{"compound": "Pt3TeS5", "space_group": "Cm", "method": "rev-vdW-DF2", "volume [Å³/atom]": 19.7}
{"compound": "MgZn2", "space_group": "C2/c", "method": "DFT-PBEsol", "volume [Å³/atom]": 16.1, "experimental value": "MgZn2 (P63/mmc): volume = 16.23 Å³/atom (diffraction)"}